PBE gives a neutral Ir vacancy in Ir1 O4 Rh1 [Cmmm, No. 65] (24-atom host supercell) a mean density of states in a window of roughly ±0.4 eV centred on E<sub>F</sub> of 0.627 states/eV per atom.
MACE-MPA-0 (machine-learned potential) predicts that a (100)-oriented surface of K1 La1 O3 Pd1 [C2/m, No. 12] (slab thickness = 6.5 Å) has a surface energy σ of 0.52 J m-2.
PBEsol gives the (11-20) surface of CdCuS2 [P3m1] (7.6 Å film) a mean density of states in a window of roughly ±0.2 eV centred on E<sub>F</sub> of 0.504 states/eV per atom.
LDA predicts that PdNiSeTe [P3m1] has a calculated electronic band gap of 0.00 eV.
r2SCAN+rVV10 gives the (001) surface of Ni3Ga4 [C2/m] (13.7 Å film) a work function φ of 4.51 eV.
PBE0@PBE predicts that GeSiO4 [C2221] has a calculated electronic band gap of 7.10 eV.
HSE06 gives a 2D sheet of Te2 W1 an electron affinity χ of 3.24 eV.
PBEsol predicts that Pt2Ni2Pd [Cm] has a mean atomic volume of 13.2 Å3/atom.
PBE+U predicts that a neutral O vacancy (site 3 of 3) in MnAlO3 [P-1] (30-atom cell) has a M<sub>tot</sub> per cell of 0.000 μB and a maximum local spin moment of 4.353 μB.
rVV10 gives a (010)-cut slab of C1 O4 Si1 (thickness ≈ 8 Å, indices referred to the ordered cell) a valence band maximum below the vacuum level of 8.60 eV.
PBE gives a (110)-cut slab of Mn1 Pt1 Sb1 (approximately 11 Å thick, with Cu on the outermost Mn sites) a net spin moment of 0.84 μ_B/atom.
MACE-MPA-0 (machine-learned potential) gives a (11-20)-oriented surface of Cu1 Sc1 Te2 [P3m1, No. 156] (slab thickness = 4.2 Å) a surface energy σ of 0.26 J m-2.
PBE predicts that the (0001) surface of beta-Ge3N4 [P63/m] (7.8 Å film) has a valence band maximum below the vacuum level of 5.93 eV.
PBEsol gives Bi on the Ti site in a sheet of Mo1 Te4 Ti1 (16.7% Bi doping) a mean density of states in a window of roughly ±0.4 eV centred on E<sub>F</sub> of 0.655 states/eV per atom.
PBE gives C4 Si3 W1 [P-43m, No. 215] a formation energy of 0.25 eV atom⁻¹.
LDA gives N on the O site in cubic BaMoO<sub>3</sub> (16.7% N doping) a mean density of states in a window of roughly ±0.4 eV centred on E<sub>F</sub> of 0.320 states/eV per atom.
AM05 gives δ′-Ti<sub>2</sub>N a mean density of states in a window of roughly ±0.2 eV centred on E<sub>F</sub> of 0.399 states/eV per atom.
optB88-vdW predicts that a (001)-oriented surface of B1 KH (slab thickness = 5.6 Å) has a valence band maximum below the vacuum level of 3.77 eV.
PBEsol gives Al1 Ga2 N6 Sc3 [C2/m, No. 12] an average bond length from Al to its 6 closest atoms of 2.132 angstrom and an average bond length from Ga to its 6 closest atoms of 2.196 angstrom.
GFN1-xTB (tight binding) predicts that a neutral Sn antisite on the Si site (site 1 of 7) in Ge4 Si7 Sn1 [P1, No. 1] (24-atom host supercell) has a calculated energy of the lowest unoccupied state relative to the highest occupied state of 0.132 eV.
PBE gives a (001)-cut slab of Ni1 Zr1 (approximately 8 Å thick, with Al on the outermost Ni sites) a mean nearest-neighbor separation of 2.633 angstrom, a height difference Δz between the highest and lowest atoms of 6.739 angstrom and a substituent–host NN distance in the slab of 2.725 angstrom.
WC predicts that Sn on the Nb site in Bi1 Li2 Nb1 O6 [R-3, No. 148] (substitution level 1/4) has a M<sub>tot</sub> per cell of 0.994 μB and a maximum local spin moment of 0.092 μB.
GFN1-xTB (tight binding) gives Nb1 S2 Se2 W1 [Pm, No. 6] a mean density of states in a window of roughly ±0.4 eV centred on E<sub>F</sub> of 0.598 states/eV per atom.
MACE-MPA-0 (machine-learned potential) predicts that corundum V<sub>2</sub>O<sub>3</sub> [R-3c, No. 167] (remark: doubtful: it relaxed to a cell whose proportions differ from the given one's by over 8%) has a mean atomic volume of 10.7 Å3/atom. In the lab, V2O3 (R-3c) shows a volume of 9.86 Å³/atom (diffraction).